When cubic TaW7 (space group Im-3m, #229) is calculated with r2SCAN+rVV10, the mean atomic volume is 16.0 A^3/atom.
We ran r2SCAN meta-GGA on orthorhombic AgNiF3 (space group Pnma, #62) and found that its mean atomic volume is 12.0 A^3/atom.
When monoclinic Sr3AlN3 (space group P21/c, #14) is calculated with r2SCAN+rVV10, the mean atomic volume is 16.6 A^3/atom.
When cubic Nb6GeTe (space group Pm-3, #200) is calculated with r2SCAN meta-GGA, the mean atomic volume is 17.7 A^3/atom.
We ran r2SCAN meta-GGA on monoclinic Cu2ZnSiSe3S (space group Cm, #8) and found that its mean atomic volume is 20.3 A^3/atom.
We ran r2SCAN meta-GGA on alpha-Mg2P2O7 and found that its mean atomic volume is 10.9 A^3/atom. As measured, it has a volume of 10.82 Å³/atom (296 K, diffraction).
When rhombohedral Ba8Ni3Ta4O24 (space group R-3m, #166) is calculated with r2SCAN+U, the mean atomic volume is 14.3 A^3/atom.
We ran HSE06 hybrid DFT on KBiO3 (space group P-31c) and found that its mean atomic volume is 17.1 A^3/atom.
We ran r2SCAN meta-GGA on InTiS2 (space group R-3m) (no spin) and found that its mean atomic volume is 21.4 A^3/atom.
We ran r2SCAN meta-GGA on cubic NiAu7 (space group Fm-3m, #225) and found that its mean atomic volume is 16.7 A^3/atom.
When orthorhombic BaCa2Sn3 (space group Cmcm, #63) is calculated with r2SCAN meta-GGA, the mean atomic volume is 33.4 A^3/atom.
We ran PBE0 on monoclinic BaSi4O9 (space group C2/m, #12) and found that its mean atomic volume is 14.8 A^3/atom.
We ran r2SCAN meta-GGA on monoclinic YHfF7 (space group P21, #4) and found that its mean atomic volume is 15.3 A^3/atom.
We ran r2SCAN meta-GGA on rhombohedral HfMo2O8 (space group R-3, #148) and found that its mean atomic volume is 19.1 A^3/atom.
We ran HSE06+D3 on tetragonal Bi2OSe2 (space group P4/nmm, #129) and found that its mean atomic volume is 22.9 A^3/atom.
We ran r2SCAN meta-GGA on tetragonal RuGaAl (space group I4mm, #107) and found that its mean atomic volume is 13.8 A^3/atom.
We ran r2SCAN meta-GGA on hexagonal Fe6GeTe3 (space group P63/m, #176) and found that its mean atomic volume is 18.5 A^3/atom.
We ran r2SCAN+rVV10 on InAlSb2 (space group Pna21) and found that its mean atomic volume is 31.7 A^3/atom.
We ran optB86b-vdW on monoclinic Ge8Se7S (space group Cc, #9) and found that its mean atomic volume is 23.8 A^3/atom.
When trigonal Hf3Sn2C2 (space group P-3m1, #164) is calculated with r2SCAN meta-GGA, the mean atomic volume is 17.3 A^3/atom.
We ran r2SCAN+rVV10 on tetragonal ZnSe2 (space group P42/m, #84) and found that its mean atomic volume is 25.4 A^3/atom.
We ran r2SCAN meta-GGA on triclinic Na14Cd3Sb4O20 (space group P-1, #2) and found that its mean atomic volume is 12.3 A^3/atom.
We ran r2SCAN meta-GGA on rhombohedral LuNi3Cu2 (space group R3m, #160) and found that its mean atomic volume is 12.9 A^3/atom.
When rhombohedral YBi(BO3)2 (space group R-3, #148) is calculated with r2SCAN meta-GGA, the mean atomic volume is 12.4 A^3/atom.
When hexagonal LiC2 (space group P6/mmm, #191) is calculated with r2SCAN meta-GGA, the mean atomic volume is 6.7 A^3/atom.
We ran r2SCAN meta-GGA on hcp Fe and found that its mean atomic volume is 12.2 A^3/atom. Experiment gives Fe (Im-3m) a volume of 11.78 Å³/atom (298 K, diffraction).
When triclinic NaLi5Ga7AlSb2Te12 (space group P1, #1) is calculated with r2SCAN meta-GGA, the mean atomic volume is 30.0 A^3/atom.
We ran r2SCAN meta-GGA on orthorhombic Rb2LiVO4 (space group Cmc21, #36) and found that its mean atomic volume is 16.9 A^3/atom. As measured, Rb2LiVO4 (Cmc21) has a volume of 17.05 Å³/atom (diffraction).
We ran r2SCAN meta-GGA on orthorhombic Sc2MgSb2Te (space group Immm, #71) and found that its mean atomic volume is 26.1 A^3/atom.
We ran r2SCAN meta-GGA on trigonal Th2ZrN3 (space group P-3m1, #164) and found that its mean atomic volume is 15.3 A^3/atom.
When triclinic Pd4PbP8 (space group P-1, #2) is calculated with r2SCAN meta-GGA, the mean atomic volume is 18.8 A^3/atom.
We ran r2SCAN+rVV10 on orthorhombic Rh3GaAs2 (space group Pnma, #62) and found that its mean atomic volume is 15.2 A^3/atom.